Compound; Space group; Case; Method; Remark; Formation energy [eV/atom]; expt.
orthorhombic ordered Sn₀.₂₅Ge₀.₁₂₅Si₀.₆₂₅; Imm2, no. 44; -; DFT-PBEsol; -; 0.13; -
orthorhombic As1 Ga5 N2 P2; Imm2, no. 44; -; DFT (r2SCAN); -; -0.36; -
orthorhombic S4 Sn1 Zr1; Imm2, no. 44; -; MACE-MPA-0 (machine-learned potential); doubtful: it includes the strain energy of another functional's geometry; -0.90; -
monoclinic Al2 Co1 Cu6 Pt3; Cm, no. 8; -; DFT-PBEsol; -; -0.31; -
cubic Ca1 Mg1 O6 Ta1 Y1; F4̄3m, no. 216; -; SevenNet-l3i5 (machine-learned potential); -; -2.88; -
BiNiO3; R-3c; -; RPA@r2SCAN; -; -1.04; -
orthorhombic Fe1 O4 Rb2; Cmcm, no. 63; ferromagnetic configuration; DFT-PBEsol; -; -1.45; -
tetragonal As2 Cr2 O5 Sc2 Sr3; I4/mmm, no. 139; -; DFT-PBEsol; -; -2.31; -
WTa2S2Se4; P3m1; -; MS1; doubtful: it includes the strain energy of another functional's geometry; -0.71; -
EuGe2-type BaSi₂; -; -; WC; -; -0.50; BaSi2 (Pnma): formation enthalpy = -140 kJ/mol (powder, Knudsen effusion vapour pressures)
Sc2Ti6AsP3; Amm2; -; DFT (r2SCAN); -; -1.13; -
rhombohedral Cd5 Mg3 Se6 Te2; R3m, no. 160; -; PET-MAD-S 1.6 (machine-learned potential); -; -0.96; -
orthorhombic Mo1 Ta6 W5; Immm, no. 71; -; DFT (r2SCAN); -; -0.11; -
hexagonal Co3 Ta1; P6₃/mmc, no. 194; -; DFT-PBEsol; -; -0.27; -
Sc2Si4O11; P-1; -; rev-vdW-DF2; -; -3.06; -
rhombohedral In3 Se4; R3̄m, no. 166; -; r2SCAN-L; doubtful: it includes the strain energy of another functional's geometry; -0.61; -